Within LDA, Li2HfSSe2 (C2/m) is found to have a calculated smallest direct gap of 0.796 eV. AsSeBr (P63mc) was studied in r2SCAN+D3(BJ), where its calculated smallest direct gap equals 1.417 eV. MgCd6ZnS8 (P-42m) (at 2 GPa) was studied in HSE06, where its calculated smallest direct gap equals 2.612 eV. Within HSE06, BeCu2GeS4 (I-4) (-0.5% biaxial strain in the (001) plane) is found to have a calculated smallest direct gap of 2.548 eV, a median photon energy hν for optical transitions of 7.056 eV, a strain energy of 0.332 meV/atom and an average of the two in-plane principal stresses (tension taken as positive) of -0.582 GPa. Within HSE06, ordered Ga0.2Al0.8N (I-4) is found to have a calculated smallest direct gap of 4.962 eV. CdClI (P21/m) (+3.6% uniaxial strain along [001]) was studied in HSE06+D3, where its calculated smallest direct gap equals 3.309 eV, its strain energy equals 4.178 meV/atom and its σ_uniaxial (tensile > 0) equals 1.188 GPa. Within GLLB-SC, C4H7BrClNS2 (Cc) (at 0.5 GPa) is found to have a calculated smallest direct gap of 4.173 eV. Within evGW0@r2SCAN, an isolated sheet of InSiTe3 is found to have a calculated smallest direct gap of 2.130 eV. Within HSE06, ordered Zn0.5Cd0.5Se0.25Te0.75 (Amm2) is found to have a calculated smallest direct gap of 1.381 eV and a median photon energy hν for optical transitions of 5.332 eV. Within HSE06, IrAsTe (Pca21) (-2.25% uniaxial strain along [010], other dimensions held) is found to have a calculated smallest direct gap of 1.844 eV, a median photon energy hν for optical transitions of 4.726 eV, a strain energy of 10.98 meV/atom and a σ_uniaxial (tensile > 0) of -8.115 GPa. Within r²SCAN, Rb2MgH4 (I4/mmm) is found to have a calculated smallest direct gap of 4.099 eV. Mg2ZrTiN4 (P2/m) was studied in r2SCANh, where its calculated smallest direct gap equals 1.527 eV. Within HSE06, Cd3Zn4SSe6 (Cm) (-0.75% uniaxial strain along [010]) is found to have a calculated smallest direct gap of 1.887 eV, a strain energy of 0.335 meV/atom and a σ_uniaxial (tensile > 0) of -0.481 GPa. ScKS2O8 (C2/m) was studied in HSE06, where its calculated smallest direct gap equals 6.439 eV and its median photon energy hν for optical transitions equals 14.21 eV. ordered Sr0.25Ca0.75TiO3 (Amm2) was studied in PBEsol, where its calculated smallest direct gap equals 2.259 eV. Within r²SCAN, YGeTaO6 (P-31c) is found to have a calculated smallest direct gap of 4.136 eV. C10H6Br6N2O2 (P-1) was studied in LDA, where its calculated smallest direct gap equals 2.218 eV. monoclinic benzene (C6H6) (at 0.5 GPa) was studied in non-SCC DFTB+LJ (tight binding), where its calculated smallest direct gap equals 5.484 eV. Within r2SCAN+D3(BJ), Sn2TiSe5S (Cm) is found to have a calculated smallest direct gap of 0.722 eV. Within GLLB-SC, PbPtO3 (Cmcm) is found to have a calculated smallest direct gap of 1.129 eV. Li3SbO4 (lithium orthoantimonate) (C2/m) was studied in optPBE-vdW, where its calculated smallest direct gap equals 2.488 eV. Within optB86b-vdW, InAl2P3 (C2/m) (at 1.5 GPa) is found to have a calculated smallest direct gap of 0.658 eV. C18H10Cl2O2S2 (P-1) (at 2 GPa) was studied in rVV10, where its calculated smallest direct gap equals 1.159 eV. When C18H10Cl2O2S2 (P-1) at ambient pressure is measured, the optical gap is 2.08 eV (295 K, optical spectroscopy). C5FeSe5 (C2/c) (+2% biaxial strain in the (100) plane) was studied in HSE06, where its calculated smallest direct gap equals 2.379 eV and its reciprocal of the direction-averaged inverse hole effective mass equals 1.108 m_0. Within r²SCAN, ordered InGaS0.5Te2.5 (Cm) is found to have a calculated smallest direct gap of 0.310 eV. Within optPBE-vdW, BaZrO3 (BZO) (I4/mcm) (+4.5% shear strain between [100] and [001]) is found to have a calculated smallest direct gap of 3.130 eV. When unstrained BaZrO3 (cubic perovskite, Pm-3m) is measured, the smallest direct gap is 4.86 eV (UV-visible transmittance). Within DD-r2SCANH, K2OsO2F4 (C2/m) is found to have a calculated smallest direct gap of 5.715 eV. GeH2ClI (Pna21) (at 2 GPa) was studied in r2SCAN0, where its calculated smallest direct gap equals 5.356 eV. Within r²SCAN, K2NiF4-type C2S (at 8 GPa) is found to have a calculated smallest direct gap of 5.708 eV. Ba2NiPtS6 (P3m1) was studied in r²SCAN (remark: doubtful: the gap is so narrow that the bands may be crossed or inverted), where its calculated smallest direct gap equals 0.470 eV. Within v2-sregTM, LuInCl6 (C2/c) is found to have a calculated smallest direct gap of 3.920 eV. Within HSE06+D3(BJ), C3S8 (P-1) (at 4.5 GPa) is found to have a calculated smallest direct gap of 2.245 eV.